ordered Cs<sub>0.5</sub>Li<sub>0.5</sub>TaO<sub>3</sub> [Pmm2, #25] by PBE -> calculated smallest direct gap 3.474 eV
LuBaNa<sub>3</sub>Se<sub>4</sub> [P-43m, #215], +1% axial strain in the [001] direction by PBEsol -> calculated smallest direct gap 2.430 eV
1T-HfSe2 [P-3m1], +3% biaxial strain in the (0001) plane, other dimensions held by LDA -> calculated smallest direct gap 1.042 eV; vs measured: unstrained HfSe2 (1T, P-3m1): smallest direct gap = 2.02 eV (reflectivity)
lithium tungsten oxide (Li<sub>2</sub>WO<sub>4</sub>) [Fd-3m, #227], (001)-plane biaxial strain: +2.4%, cell clamped out of plane by PBEsol -> calculated smallest direct gap 4.646 eV
ordered Sn<sub>0.2</sub>Si<sub>0.8</sub>C [I-4m2, #119], +1.5% isotropic strain within the (100) plane by GFN1-xTB (tight binding) -> calculated smallest direct gap 2.094 eV
TiSnPb<sub>2</sub>O<sub>6</sub> [P4mm, #99], +1% isotropic strain within the (001) plane by PBEsol -> calculated smallest direct gap 2.243 eV
Ge5Si9 [Cm], +1.2% shear strain between [001] and [010] by PBE -> calculated smallest direct gap 0.938 eV
PdLi<sub>2</sub>H<sub>4</sub> [I4/mmm, #139], (001)-plane biaxial strain: +3%, cell clamped out of plane by HSE06@PBE -> calculated smallest direct gap 3.301 eV
Bi3AlO6 [R3] by HSE06 -> calculated smallest direct gap 3.561 eV
ordered In<sub>0.5</sub>Ga<sub>0.5</sub>N [P3m1, #156] by HSEsol -> calculated smallest direct gap 1.240 eV; vs measured: In0.5Ga0.5N (alloy, wurtzite, P63mc): band gap = 1.75 eV (film, 295 K, optical absorption)
KLi6BiO6 [R-3m] by PBE0@PBE -> calculated smallest direct gap 3.743 eV
argutite (germania), +0.8% isotropic strain within the (001) plane by PBE0 -> calculated smallest direct gap 3.743 eV; vs measured: unstrained GeO2 (rutile, P42/mnm): band gap = 4.6 eV
Ca2ZnN2 [I4/mmm] by GW (G0W0 from PBEsol) -> calculated smallest direct gap 1.993 eV; vs measured: smallest direct gap = 1.9 eV (crystalline Ca2ZnN2, powder)
Ca2AsBr [P-6m2] by PBE -> calculated smallest direct gap 1.277 eV
GeSi<sub>2</sub>N<sub>4</sub> [R3m, #160], at 7.5 gigapascals by HSE06@PBE -> calculated smallest direct gap 4.171 eV
ScTaO4 [P-4m2], at 3 GPa by r2SCAN -> calculated smallest direct gap 3.451 eV
Ge2CO6 [C222] by HSE06 -> calculated smallest direct gap 5.511 eV
ordered Al<sub>0.5</sub>In<sub>0.5</sub>GaO<sub>3</sub> [P-3m1, #164] by HSE06@PBE -> calculated smallest direct gap 3.573 eV
brannerite-type thorium titanate by rVV10 -> calculated smallest direct gap 3.271 eV
Au<sub>6</sub>Cs<sub>4</sub>S<sub>5</sub> [P31m, #157], +1.5% isotropic strain within the (0001) plane by PBEsol -> calculated smallest direct gap 2.256 eV
ScAlO3 [Cm] by PBE -> calculated smallest direct gap 4.132 eV
wurtzite GaN [P63mc], at 4 GPa by GW (G0W0 from PBEsol) -> calculated smallest direct gap 3.325 eV; vs measured: GaN (wurtzite, P63mc) at ambient pressure: band gap = 3.42 eV
Ga4PAs3 [Cm] by HSE06+D3(BJ) -> calculated smallest direct gap 1.353 eV; vs measured: Ga4PAs3 (alloy, F-43m): band gap = 1.72 eV (film, photoluminescence)
aluminum nitride (AlN), 2D slab by HSE06 -> calculated smallest direct gap 4.837 eV